First-principles data

According to PET-OMat-S (machine-learned potential), MgMn6Al3As3 (space group P-6m2) has a stiffness matrix element C44 of 54.75 GPa, an ω$_{max}$(Γ) of the simulation cell of 393.4 1/cm, a polycrystalline Poisson's ratio ν (Hill average) of 0.227, a longitudinal wave velocity of the polycrystalline aggregate of 5.851 km/s, a transverse elastic wave velocity in the polycrystal of 3.476 km/s and a Debye temperature from elastic wave velocities of 471.3 K.
At the MACE-MPA-0 (machine-learned potential) level, Pb$_{4}$SnSe$_{4}$Te (space group R3m) shows a stiffness matrix element C44 of 29.32 GPa, a polycrystalline Poisson's ratio ν (Hill average) of 0.287, a longitudinal wave velocity of the polycrystalline aggregate of 2.999 km/s, a transverse elastic wave velocity in the polycrystal of 1.639 km/s and a Debye temperature from elastic wave velocities of 173.8 K. Experiment gives Pb0.8Sn0.2Se0.8Te0.2 (alloy, Fm-3m) a Debye temperature of 189.3 K (from elastic constants, from measured sound speeds).
According to DFT-r2SCAN, chalcopyrite zinc silicon arsenide (space group I$\bar{4}$2d) has a stiffness matrix element C44 of 63.46 GPa, a polycrystalline Poisson's ratio ν (Hill average) of 0.239, a longitudinal wave velocity of the polycrystalline aggregate of 5.487 km/s, a transverse elastic wave velocity in the polycrystal of 3.215 km/s and a Debye temperature from elastic wave velocities of 381.8 K. Measurements on it find a Debye temperature of 347 K (calorimetric, specific heat).
At the PET-MAD-S 1.6 (machine-learned potential) level, In$_{4}$ScAlAs$_{2}$N$_{4}$ (space group P3m1) shows a stiffness matrix element C44 of 28.41 GPa, an ω$_{max}$(Γ) of the simulation cell of 556.1 1/cm and a formation energy referenced to the P3m1 phases of In$_{4}$ScAlN$_{6}$ and In$_{4}$ScAlAs$_{6}$ of 236.6 meV atom⁻¹.
At the GFN1-xTB (tight binding) level, ordered In$_{0.6}$Ga$_{0.4}$P (space group I$\bar{4}$m2) shows a stiffness matrix element C44 of 39.64 GPa.
According to SevenNet-l3i5 (machine-learned potential), ScZr$_{4}$AlN$_{2}$ (space group P$\bar{6}$m2) has a stiffness matrix element C44 of 49.47 GPa and an ω$_{max}$(Γ) of the simulation cell of 440.6 1/cm.
At the PET-OMat-S (machine-learned potential) level, Ni$_{2}$Al$_{5}$ (space group R$\bar{3}$m) shows a stiffness matrix element C44 of 49.31 GPa, a polycrystalline Poisson's ratio ν (Hill average) of 0.316, a longitudinal wave velocity of the polycrystalline aggregate of 6.361 km/s, a transverse elastic wave velocity in the polycrystal of 3.297 km/s and a Debye temperature from elastic wave velocities of 454.0 K.
At the MACE-MPA-0 (machine-learned potential) level, MgCd$_{3}$Zn$_{4}$O$_{8}$ (space group P3m1) shows a stiffness matrix element C44 of 24.27 GPa, an ω$_{max}$(Γ) of the simulation cell of 530.4 1/cm, a formation energy referenced to the P3m1 phases of CdZnO$_{2}$ and MgZnO$_{2}$ of -0.115 meV atom⁻¹, a polycrystalline Poisson's ratio ν (Hill average) of 0.374, a longitudinal wave velocity of the polycrystalline aggregate of 5.103 km/s and a transverse elastic wave velocity in the polycrystal of 2.286 km/s.
At the MACE-MPA-0+D3(BJ) (machine-learned potential) level, GeSSe (space group P3m1) shows a stiffness matrix element C44 of 6.92 GPa and a polycrystalline Poisson's ratio ν (Hill average) of 0.311.
At the SevenNet-0 (machine-learned potential) level, AuCuSn$_{2}$ (space group P$\bar{3}$m1) shows a stiffness matrix element C44 of 19.21 GPa.
At the DFT-PBEsol level, InGaO3 (space group R3c) shows a stiffness matrix element C44 of 66.02 GPa, a polycrystalline Poisson's ratio ν (Hill average) of 0.312, a longitudinal wave velocity of the polycrystalline aggregate of 6.287 km/s, a transverse elastic wave velocity in the polycrystal of 3.285 km/s and a Debye temperature from elastic wave velocities of 491.5 K.
At the DFT-r2SCAN level, molybdenum trioxide (MoO$_{3}$) (space group P6/mmm) shows a stiffness matrix element C44 of 59.70 GPa, a polycrystalline Poisson's ratio ν (Hill average) of 0.239, a longitudinal wave velocity of the polycrystalline aggregate of 9.002 km/s, a transverse elastic wave velocity in the polycrystal of 5.273 km/s and a Debye temperature from elastic wave velocities of 707.7 K. Experimentally, MoO3 (Pnma) has a Debye temperature of 340 K (calorimetric, specific heat).
According to MACE-MPA-0 (machine-learned potential), RuCoSi2 (space group P4/mmm) has a stiffness matrix element C44 of 77.99 GPa.
According to PET-MAD-S 1.6 (machine-learned potential), InGaNAs (space group P3m1) has a stiffness matrix element C44 of 34.31 GPa.
According to SevenNet-l3i5 (machine-learned potential), SrInAs (space group P3m1) has a stiffness matrix element C44 of 13.74 GPa.
According to PET-OMAD-S (machine-learned potential), hcp magnesium (space group P6$_{3}$/mmc) has a stiffness matrix element C44 of 18.27 GPa, a polycrystalline Poisson's ratio ν (Hill average) of 0.266, a longitudinal wave velocity of the polycrystalline aggregate of 5.853 km/s, a transverse elastic wave velocity in the polycrystal of 3.303 km/s and a Debye temperature from elastic wave velocities of 388.0 K. Experimentally, Mg (P63/mmc) has a C44 of 16.4 GPa (hcp, single crystal, 300 K), a Poisson's ratio of 0.29 (>99% pure), a longitudinal speed of sound of 5.74 km/s (ultrasonic), a transverse speed of sound of 3.08 km/s and a Debye temperature of 400 K (compiled low-temperature limit).
According to DFT-PBEsol, Y$_{2}$PtPdBi$_{2}$ (space group R3m) (remark: doubtful) has a stiffness matrix element C44 of 41.99 GPa, a polycrystalline Poisson's ratio ν (Hill average) of 0.303, a longitudinal wave velocity of the polycrystalline aggregate of 3.855 km/s, a transverse elastic wave velocity in the polycrystal of 2.048 km/s and a Debye temperature from elastic wave velocities of 235.2 K.
According to SevenNet-l3i5 (machine-learned potential), Li$_{2}$TaNbO$_{6}$ (space group R$\bar{3}$) has a stiffness matrix element C44 of 95.81 GPa, a polycrystalline Poisson's ratio ν (Hill average) of 0.244, a longitudinal wave velocity of the polycrystalline aggregate of 6.593 km/s, a transverse elastic wave velocity in the polycrystal of 3.838 km/s and a Debye temperature from elastic wave velocities of 569.4 K.
According to MACE-MPA-0 (machine-learned potential), MgCdZn$_{2}$O$_{4}$ (space group P3m1) has a stiffness matrix element C44 of 26.65 GPa, a polycrystalline Poisson's ratio ν (Hill average) of 0.366, a longitudinal wave velocity of the polycrystalline aggregate of 5.468 km/s, a transverse elastic wave velocity in the polycrystal of 2.514 km/s and a Debye temperature from elastic wave velocities of 354.9 K.
According to PET-OMAD-S (machine-learned potential), HfTi$_{2}$N$_{3}$ (space group I4/mmm) has a stiffness matrix element C44 of 113.4 GPa.
According to MACE-MPA-0 (machine-learned potential), VMo$_{3}$N$_{4}$ (space group P6$_{3}$/mmc) has a stiffness matrix element C44 of 172.4 GPa and an ω$_{max}$(Γ) of the simulation cell of 611.2 1/cm.
According to MACE-MPA-0 (machine-learned potential), NiCu$_{4}$ (space group R$\bar{3}$m) has a stiffness matrix element C44 of 45.83 GPa, a polycrystalline Poisson's ratio ν (Hill average) of 0.329, a longitudinal wave velocity of the polycrystalline aggregate of 4.943 km/s, a transverse elastic wave velocity in the polycrystal of 2.495 km/s and a Debye temperature from elastic wave velocities of 366.2 K.
According to PET-OMat-S (machine-learned potential), PtPdSi (space group F$\bar{4}$3m) has a stiffness matrix element C44 of 43.14 GPa, a polycrystalline Poisson's ratio ν (Hill average) of 0.406, a longitudinal wave velocity of the polycrystalline aggregate of 4.335 km/s, a transverse elastic wave velocity in the polycrystal of 1.726 km/s and a Debye temperature from elastic wave velocities of 232.6 K.
At the MACE-MPA-0 (machine-learned potential) level, NiPtSi (space group P$\bar{6}$2m) shows a stiffness matrix element C44 of 78.47 GPa, an ω$_{max}$(Γ) of the simulation cell of 388.1 1/cm, a polycrystalline Poisson's ratio ν (Hill average) of 0.403, a longitudinal wave velocity of the polycrystalline aggregate of 4.650 km/s, a transverse elastic wave velocity in the polycrystal of 1.873 km/s and a Debye temperature from elastic wave velocities of 266.6 K.
According to DFT-r2SCAN, PbGeC$_{2}$ (space group P3m1) has a stiffness matrix element C44 of 76.45 GPa.
At the PET-OMat-S (machine-learned potential) level, FePtNi (space group P3m1) shows a stiffness matrix element C44 of 68.73 GPa, a polycrystalline Poisson's ratio ν (Hill average) of 0.310, a longitudinal wave velocity of the polycrystalline aggregate of 4.840 km/s, a transverse elastic wave velocity in the polycrystal of 2.537 km/s and a Debye temperature from elastic wave velocities of 359.0 K.
According to DFT-PBEsol, CsYCdN$_{2}$ (space group P$\bar{4}$m2) has a stiffness matrix element C44 of 2.48 GPa and a polycrystalline Poisson's ratio ν (Hill average) of 0.335.
According to DFT-PBE, ordered Ga$_{0.5}$Al$_{0.5}$P (space group R3m) has a stiffness matrix element C44 of 43.25 GPa.
At the PET-OMAD-S (machine-learned potential) level, Al$_{3}$Ga$_{3}$Sb$_{2}$As$_{4}$ (space group P3m1) shows a stiffness matrix element C44 of 30.14 GPa and an ω$_{max}$(Γ) of the simulation cell of 354.9 1/cm.
At the MACE-MPA-0+D3(BJ) (machine-learned potential) level, ScAlSe3 (space group P3m1, no. 156) shows a stiffness matrix element C44 of 15.49 GPa and a polycrystalline Poisson's ratio ν (Hill average) of 0.263.
According to PET-OMat-S (machine-learned potential), InBP$_{2}$ (space group R3m) has a stiffness matrix element C44 of 46.35 GPa.
According to DFT-PBEsol, SnSi$_{2}$Ge$_{3}$ (space group P3m1) has a stiffness matrix element C44 of 40.62 GPa.